* C10H8BrN3O2 (space group P21/m, no. 11): r²SCAN+D3(BJ) minimum first-shell distance around N 1.235 Å, longest N bond length in the first coordination shell 1.433 Å
* FeIn2S4 (space group I-4): vdW-DF2 electronic DOS in a window of about ±0.2 eV centered on the Fermi energy 0.525 states/eV per atom, spin polarization near the Fermi level -99.99 %, highest spin moment of any atom 3.214 μ_B
* monoclinic Cu2SiS3 (space group Cc, no. 9), (001) biaxial strain, ε = +1.5%: EV93 calculated Eg (direct) 1.552 eV [experiment: unstrained Cu2SiS3 (Cc): band gap = 2.56 eV (powder)]
* indium vanadium oxide (In3VO7) (space group R3m, no. 160): G0W0+BSE binding energy E_bind of the lowest momentum-direct exciton 0.831 eV, index of refraction at 589 nm (excitons included) 2.077
* iron palladium silicide (Fe3Pd4Si) (space group I4/mmm, no. 139): HSE (remark: not the ground state) magnetic moment per atom 0.00 μ_B/atom
* C10H10AuN2Se8 (space group P-1): rVV10 shear modulus (VRH average) 6.89 GPa, Young's modulus E in the Hill approximation 17.96 GPa, VRH Poisson's ratio 0.303
* CaO6Br2 (space group C2/c, no. 15): TM calculated Eg (direct) 3.909 eV
* zirconium tin sulfide (Zr2SnS6) (space group P-3m1, no. 164), (0001) biaxial strain, ε = -2.4%: CAM-B3LYP calculated Eg (direct) 5.068 eV
* HfSn4S4Se6 (space group P3m1, no. 156): HSE12 calculated Eg (direct) 1.922 eV, 50th-percentile optical transition energy 5.806 eV
* TiV5 intermetallic (space group Cmmm, no. 65): r²SCAN Debye temperature derived from elastic moduli 333.4 K
* CoCu3Ni4 intermetallic (space group P4/mmm, no. 123): r²SCAN mean atomic volume 10.9 A^3/atom
* RbNCO (space group R3m, no. 160): GGA-PBEsol lowest ω_opt(Γ) (< 0 if imaginary) 100.9 cm^-1, average high-frequency dielectric constant 2.071, directionally averaged long-wavelength refractive index 1.439, birefringence (ne − no) 0.213